[GGA-PBEsol] RbAgO2 in Cmcm: static dielectric constant ε_0 = 6.7
[r²SCAN] NaHgSbSe4 in I-4, on the lattice of NaHgSbS4: static dielectric constant ε_0 = 11.9
[GGA-PBEsol] tetragonal Rb₂SeBr₄ in No. 139: static dielectric constant ε_0 = 7.0
[GGA-PBEsol] tetragonal BeNa₂SiSe₄ in No. 82: static dielectric constant ε_0 = 10.2
[GGA-PBEsol] LiNbO3-type ZnSnO3 in R3c, +2.25% uniaxial strain along [0001] (remark: doubtful): static dielectric constant ε_0 = 17.0
[GGA-PBEsol] tetragonal Zn₅STe₄ in No. 119 (remark: doubtful): static dielectric constant ε_0 = 11.5
[r²SCAN] tetragonal Li₂AgBiS₄ in No. 121 (remark: doubtful): static dielectric constant ε_0 = 11.9
[GGA-PBEsol] Ba2AuP in Fm-3m, +1.5% biaxial strain in the (111) plane, other dimensions held (remark: doubtful): static dielectric constant ε_0 = 39.8
[r²SCAN+D3(BJ)-ATM] 8H-SiC, uniaxially strained by +1.5% along [11̄00]: static dielectric constant ε_0 = 9.9 [experiment: SiC (4H, P63mc): static permittivity = 10 (298 K, undoped)]
[r²SCAN] orthorhombic Zn₅S₂Se₃ in No. 44, uniaxially strained by -1.2% along [010]: static dielectric constant ε_0 = 9.1
[GGA-PBEsol] alpha-Zn₂V₂O₇ in No. 15, biaxially strained by +1% in the (001) plane: static dielectric constant ε_0 = 10.0 [experiment: unstrained Zn2V2O7 (C2/c): static permittivity = 9.67 (polycrystal, microwave dielectric measurement)]
[GGA-PBEsol] hexagonal YAlCO in No. 186: static dielectric constant ε_0 = 18.6
[r²SCAN] BeZnSe2 in Pna21: static dielectric constant ε_0 = 8.5
[GGA-PBEsol] SrCaSF2 in P4/mmm, 2 + 2 superlattice: static dielectric constant ε_0 = 20.2
[r²SCAN] tetragonal CdZnTe₂ in No. 122: static dielectric constant ε_0 = 10.8
[GGA-PBEsol] hexagonal SrO in No. 186, keeping the BaO lattice (remark: doubtful: two programs disagree under PBEsol): static dielectric constant ε_0 = 12.4 [experiment: unstrained SrO (Fm-3m): static permittivity = 13.3 (273 K, dielectric measurement at 2 MHz)]
[GGA-PBEsol] tetragonal BaSe₃ in No. 113 (remark: doubtful): static dielectric constant ε_0 = 16.5
[GGA-PBEsol] tetragonal K₂Na₂SSe in No. 99: static dielectric constant ε_0 = 9.1
[GGA-PBEsol] tetragonal Sr₂ScSbO₆ in No. 87, biaxially strained by -0.8% in the (110) plane: static dielectric constant ε_0 = 21.5 [experiment: unstrained Sr2ScSbO6 (tetragonal): static permittivity = 12.5 (at 1 MHz)]
[GGA-PBEsol] monoclinic MgPSe₂Br in No. 12 (remark: doubtful): static dielectric constant ε_0 = 31.7
[r²SCAN+D4] trigonal Ga₂Al₄P₃As₃ in No. 156: static dielectric constant ε_0 = 10.5
[r²SCAN] CaBi2ZrO6 in R3, at 3 GPa: static dielectric constant ε_0 = 38.5
[GGA-PBEsol] orthorhombic Al₅N₃O₃ in No. 25: static dielectric constant ε_0 = 7.2
[r²SCAN] rhombohedral BaBi₂ZrO₆ in No. 148: static dielectric constant ε_0 = 56.8
[r²SCAN] monoclinic La₂S₂Po in No. 12: static dielectric constant ε_0 = 15.6
[r²SCAN+D3(BJ)] LaLiOSe in P4/nmm: static dielectric constant ε_0 = 15.8
[r²SCAN] triclinic CaAuF₅ in No. 2, biaxially strained by +1% in the (001) plane: static dielectric constant ε_0 = 5.6
[r²SCAN] triclinic Sr₂Sc₂Si₂PN₅ in No. 1: static dielectric constant ε_0 = 17.8
[r²SCAN] tetragonal Ba₂ScAgO₄ in No. 123: static dielectric constant ε_0 = 18.4
[GGA-PBEsol] rhombohedral Sb₂ScAlO₆ in No. 160, under +2.25% shear between [11̄00] and [0001]: static dielectric constant ε_0 = 15.4
[GGA-PBEsol] tetragonal BaZnTiSe₄ in No. 125: static dielectric constant ε_0 = 9.2
[r²SCAN] rhombohedral BaTiO3 in R3m, -1.6% biaxial strain in the (11-20) plane: static dielectric constant ε_0 = 69.5 [experiment: unstrained BaTiO3 (trigonal perovskite, R3m): static permittivity = 500 (173 to 203 K, approximate, below 100 MHz)]